Computed values

orthorhombic MgSiN2 (+2.25% biaxial strain in the (100) plane) was studied in r²SCAN+D4, where its calculated minimum vertical band gap equals 4.934 eV. Measurements on MgSiN2 (Pna21) find a smallest direct gap of 6.35 eV (film, optical transmittance).

Within PET-OMat-S (machine-learned potential), orthorhombic GaAl2Bi3 in Imm2 is found to have an isotropic shear modulus μ (Hill approximation) of 20.89 GPa, a Young's modulus (Voigt–Reuss–Hill average) of 52.50 GPa, a Poisson's ratio νH in the Hill approximation of 0.256, a vL (polycrystal) of 3.217 km/s, a transverse sound velocity vt of the polycrystalline aggregate of 1.841 km/s and a θD from the mean sound velocity of 188.6 K.

Within GGA-PBEsol, orthorhombic Au4Al3 in Immm (on the lattice of Pd4Al3) is found to have a DOS near EF (about ±0.2 eV) of 0.178 states/eV per atom.

rhombohedral AlBN2 in R3m was studied in GGA-PBEsol, where its volume equals 8 Å³/atom.